SrSnTi2O6 in P4mm by DFT-PBEsol => lowest zone-center optical phonon frequency (negative if imaginary) -100.9 cm-1, relative permittivity ε_r (electronic contribution, averaged over directions) 6.831, zero-frequency electronic refractive index (directional average) 2.614, extraordinary minus ordinary refractive index -0.188
NiSi2 in Fm-3m, +1% biaxial strain in the (111) plane by DFT-PBE => lowest zone-center optical phonon frequency (negative if imaginary) 285.4 cm-1
elemental silicon-XII, -1% biaxial strain in the (0001) plane by SCC-DFTB (tight binding) => lowest zone-center optical phonon frequency (negative if imaginary) 129.3 cm-1
orthorhombic In4PAs2Sb in #25 by GFN1-xTB (tight binding) => lowest zone-center optical phonon frequency (negative if imaginary) -29.49 cm-1
cubic PtCuSb in #216 by DFT (LDA) => lowest zone-center optical phonon frequency (negative if imaginary) 142.0 cm-1
Zr4SiGe3 in Pmm2 by PET-OMat-S (machine-learned potential) => lowest zone-center optical phonon frequency (negative if imaginary) 85.60 cm-1
ErYAg6 in R-3m by SevenNet-l3i5 (machine-learned potential) => lowest zone-center optical phonon frequency (negative if imaginary) 18.78 cm-1
tetragonal ZnCdSe2 in #115 by AM05 => lowest zone-center optical phonon frequency (negative if imaginary) 46.41 cm-1
orthorhombic GeSi7 in #38, at 6 GPa by DFT-PBEsol => lowest zone-center optical phonon frequency (negative if imaginary) 72.27 cm-1
monoclinic Al5Co4Au in #8 by PET-OMat-S (machine-learned potential) => lowest zone-center optical phonon frequency (negative if imaginary) 91.99 cm-1
BiCuSeO in P4/nmm, at 4 GPa by PET-OMat-S+D3(BJ) (machine-learned potential) => lowest zone-center optical phonon frequency (negative if imaginary) 65.15 cm-1
orthorhombic Hf2CAl in #44 by MACE-MPA-0 (machine-learned potential) => lowest zone-center optical phonon frequency (negative if imaginary) 86.43 cm-1
rhombohedral Al2CTe in #160, +1.5% shear strain between [1-100] and [0001] by rev-vdW-DF2 => lowest zone-center optical phonon frequency (negative if imaginary) 110.1 cm-1
hexagonal PbTaSe2 in #187, -3% uniaxial strain along [11-20], other dimensions held by DFT-PBEsol => lowest zone-center optical phonon frequency (negative if imaginary) 18.89 cm-1
γ-trisilicon tetranitride in #227 by DFT-PBE => lowest zone-center optical phonon frequency (negative if imaginary) 304.6 cm-1, relative permittivity ε_r (electronic contribution, averaged over directions) 5.292, zero-frequency electronic refractive index (directional average) 2.300, extraordinary minus ordinary refractive index 0.000; vs measured: Si3N4 (P63/m): electronic permittivity 4; Si3N4 (amorphous): refractive index 2.05
tetragonal Zn3SeTe2 in #119 by DFT-PBEsol => lowest zone-center optical phonon frequency (negative if imaginary) 50.68 cm-1